compound; symmetry; system; lab value; functional; calculated smallest direct gap [eV]
CsRbH2Te2; No. 6; at the lattice parameters of CsRbH2Se2; -; HSE06; 3.174
cesium lead tribromide; No. 140; +0.8% biaxial strain parallel to (110); -; revM06; 4.127
Al4PAsSb2; Pmm2; -; -; HSEsol; 1.549
LiTlCl2; No. 63; +1.5% biaxial strain parallel to (010); -; WC; 3.735
AgNaCdSiS4; No. 82; at the lattice parameters of AgCuCdSiS4; -; HSE06; 3.004
SrP3; C2/m; -; -; r2SCAN; 1.144
SiP; C2/m; -; SiP (Cmc21): band gap = 1.71 eV; HSE06; 1.697
Cu2O; Pn-3m; +3% uniaxial strain along [110], other dimensions held; unstrained Cu2O (cuprite, simple cubic, Pn-3m): band gap = 2.12 eV (300 K, time-resolved two-photon photoemission); PBEsol; 0.470